Calculated properties

cubic LiPdAl2 [Fm-3m, No. 225]; PET-OMAD-S (machine-learned potential) (remark: without LO-TO splitting); ω_max(Γ): 421 1/cm
rock-salt zirconium nitride [Fm-3m, No. 225], under an applied pressure of 16 GPa; DFT (LDA); DOS within ~0.2 eV of EF: 0.307 states/eV per atom; average Fermi velocity: 10.85 10⁵ m/s; ħω_p (directional average): 9.274 eV; direction-averaged ρλ: 6.348 10⁻¹⁶ Ω m² [expt.: ZrN (Fm-3m): plasma energy 7.66 eV (film, 295 K, Drude-Lorentz fit to published optical spectra)]
tetragonal SrPb [P4/mmm, No. 123]; RPBE (remark: doubtful: it includes the strain energy of another functional's geometry); mixing energy relative to Sr and Pb in the Fm-3m structure: -470.3 meV per atom
cubic calcium bromide [Fm-3m, No. 225]; r2SCANh; computed bandgap: 5.01 eV
hexagonal MoSiC2 [P6_3mc, No. 186]; DFT-PBE (remark: doubtful: it includes the strain energy of another functional's geometry); formation energy from the elements: 0.26 eV atom⁻¹
CdZnS2 [P-4m2]; DFT (LDA); cell volume per atom: 21.0 Å3/atom
hexagonal palladium monotelluride, under an applied pressure of 3 GPa; rev-vdW-DF2; cell volume per atom: 21.7 Å3/atom [expt.: PdTe (P63/mmc) at ambient pressure: volume 21.17 Å³/atom (diffraction)]
trigonal CaCd2Sb2 [P-3m1, No. 164]; DFT-HSE06 (remark: doubtful: the step to a band edge, which was taken from another method's bands, may not hold here); computed bandgap: 0.70 eV
trigonal Y3CuAu2 [P-3m1, No. 164]; DFT-PBEsol; formation energy from the elements: -0.65 eV atom⁻¹
hexagonal ordered Ta0.5Nb0.5N [P-6m2, No. 187]; PET-OMat-S (machine-learned potential); formation energy from the elements: -1.17 eV atom⁻¹
tetragonal Ta2RuPt [I4/mmm, No. 139]; BLYP; formation energy from the elements: -0.48 eV atom⁻¹
hexagonal lithium iodate; DFT-PBEsol (remark: without LO-TO splitting); ω_max(Γ): 777 1/cm [expt.: highest zone-centre phonon 848 cm⁻¹ (single crystal, E1 polar mode, Raman)]